Task: estimate the r2SCAN+U+rVV10 result for LiMnRuBr6 [P312].
Answer: largest site-resolved magnetic moment 4.53 Bohr magnetons, J_s 0.20 T and E(lowest non-FM order) − E(FM) 2 meV per magnetic atom

Q: What does PBE give for Zr2Co17 [R-3m]?
A: The largest site-resolved magnetic moment is 1.66 Bohr magnetons, the J_s is 1.21 T, the modulus of the electron spin polarization P(E_F) is 68 % and the E(lowest non-FM order) − E(FM) is 177 meV per magnetic atom.

Experiment gives La2CoMnO6 (P21/c) a saturation moment per atom of 0.568 μB (powder, 5 K, vibrating-sample magnetometry at 5 T).
Task: estimate the r2SCAN+U result for lanthanum cobalt manganite (La2CoMnO6) [P2_1/c].
Answer: largest site-resolved magnetic moment 2.76 Bohr magnetons, J_s 0.59 T and E(lowest non-FM order) − E(FM) 25 meV per magnetic atom

Task: estimate the r2SCAN result for Cu3Fe2Te2O12 [P1].
Answer: largest site-resolved magnetic moment 3.85 Bohr magnetons and J_s 0.00 T

Q: What does r2SCAN+U give for CdMnO2 [P3m1]?
A: The largest site-resolved magnetic moment is 4.03 Bohr magnetons, the J_s is 0.00 T and the E(lowest non-FM order) − E(FM) is -50 meV per magnetic atom.

Q: What does r2SCAN give for cubic TlCrF3?
A: The largest site-resolved magnetic moment is 3.26 Bohr magnetons, the J_s is 0.63 T, the modulus of the electron spin polarization P(E_F) is 100 % and the E(lowest non-FM order) − E(FM) is 36 meV per magnetic atom.

Q: What does r2SCAN+U give for maricite-type sodium cobalt phosphate?
A: The largest site-resolved magnetic moment is 2.59 Bohr magnetons, the J_s is 0.00 T and the E(lowest non-FM order) − E(FM) is -5 meV per magnetic atom.

Q: What does r2SCAN give for Rb2MnFeS4 [C2] (remark: the magnetic order is undecided)?
A: The largest site-resolved magnetic moment is 3.33 Bohr magnetons, the J_s is 0.00 T, the modulus of the electron spin polarization P(E_F) is 0.0 % and the E(lowest non-FM order) − E(FM) is -424 meV per magnetic atom.

As measured, MnS2 (Pa-3) has an ordered moment of 5 μB (pyrite, for Mn).
Task: estimate the r2SCAN+rVV10 result for hauerite (manganese disulfide) [Pa-3].
Answer: largest site-resolved magnetic moment 4.25 Bohr magnetons, J_s 0.00 T and E(lowest non-FM order) − E(FM) -127 meV per magnetic atom

Experiment gives MnB (Pnma) a saturation moment per atom of 0.97 μB (0 K).
Q: What does r2SCAN give for MnB [I41/amd]?
A: The largest site-resolved magnetic moment is 2.25 Bohr magnetons, the J_s is 1.52 T, the modulus of the electron spin polarization P(E_F) is 6 % and the E(lowest non-FM order) − E(FM) is 10.8 meV per magnetic atom.

Q: What does HSE06 give for BaHo2NiO5 [Immm] (remark: 4f moments left out)?
A: The largest site-resolved magnetic moment is 1.62 Bohr magnetons, the J_s is 0.00 T and the E(lowest non-FM order) − E(FM) is -57 meV per magnetic atom.

Q: What does r2SCAN+D4 give for Ti4Nb2C3I6 [C2/m]?
A: The largest site-resolved magnetic moment is 0.19 Bohr magnetons, the J_s is 0.04 T, the modulus of the electron spin polarization P(E_F) is 2 % and the E(lowest non-FM order) − E(FM) is 3 meV per magnetic atom.

Task: estimate the r2SCAN result for MnFe2Ir3 [P-3m1] (remark: the magnetic order is undecided).
Answer: largest site-resolved magnetic moment 3.74 Bohr magnetons, J_s 0.61 T, modulus of the electron spin polarization P(E_F) 52 % and E(lowest non-FM order) − E(FM) -81 meV per magnetic atom

Task: estimate the r2SCAN+U result for NiTiF6 [R-3].
Answer: largest site-resolved magnetic moment 1.76 Bohr magnetons, J_s 0.00 T and E(lowest non-FM order) − E(FM) -2 meV per magnetic atom

Task: estimate the r2SCAN result for RuReO4 [C2/m].
Answer: largest site-resolved magnetic moment 0.54 Bohr magnetons, J_s 0.14 T, modulus of the electron spin polarization P(E_F) 56 % and E(lowest non-FM order) − E(FM) 4.5 meV per magnetic atom

Task: estimate the r2SCAN+U result for LiCo3Ge2O8 [R-3m].
Answer: largest site-resolved magnetic moment 2.78 Bohr magnetons, J_s 0.00 T, modulus of the electron spin polarization P(E_F) 0.0 % and E(lowest non-FM order) − E(FM) -7 meV per magnetic atom

Q: What does r2SCAN give for LiMnIO6 [P312]?
A: The largest site-resolved magnetic moment is 2.47 Bohr magnetons, the J_s is 0.00 T and the E(lowest non-FM order) − E(FM) is -6 meV per magnetic atom.

Q: What does r2SCAN give for τ-Co23B6 (remark: the magnetic order is undecided)?
A: The largest site-resolved magnetic moment is 2.23 Bohr magnetons, the J_s is 1.44 T and the modulus of the electron spin polarization P(E_F) is 54 %.

Q: What does r2SCAN give for full-Heusler Fe2NbGa [Fm-3m]?
A: The largest site-resolved magnetic moment is 2.21 Bohr magnetons, the J_s is 0.00 T, the modulus of the electron spin polarization P(E_F) is 0.0 % and the E(lowest non-FM order) − E(FM) is -194 meV per magnetic atom.

Q: What does r2SCAN give for Co9Ni7H4 [Cmmm] (remark: the magnetic order is undecided)?
A: The largest site-resolved magnetic moment is 2.05 Bohr magnetons, the J_s is 1.24 T, the modulus of the electron spin polarization P(E_F) is 61 % and the E(lowest non-FM order) − E(FM) is 0.0 meV per magnetic atom.

Q: What does PBE give for Mg2MnAs2 [Ibam]?
A: The largest site-resolved magnetic moment is 2.94 Bohr magnetons, the J_s is 0.00 T, the modulus of the electron spin polarization P(E_F) is 0.0 % and the E(lowest non-FM order) − E(FM) is -323 meV per magnetic atom.

Q: What does r2SCAN+U give for KTl3CrF5 [R-3m]?
A: The largest site-resolved magnetic moment is 2.98 Bohr magnetons, the J_s is 0.00 T and the E(lowest non-FM order) − E(FM) is -205 meV per magnetic atom.

Task: estimate the r2SCAN result for CoPt2Zn [I4/mmm].
Answer: largest site-resolved magnetic moment 2.13 Bohr magnetons, J_s 0.49 T, modulus of the electron spin polarization P(E_F) 30 % and E(lowest non-FM order) − E(FM) 31 meV per magnetic atom

Q: What does PBE give for Mn2O3(TeO3) [P31m]?
A: The largest site-resolved magnetic moment is 2.16 Bohr magnetons, the J_s is 0.00 T and the E(lowest non-FM order) − E(FM) is -77 meV per magnetic atom.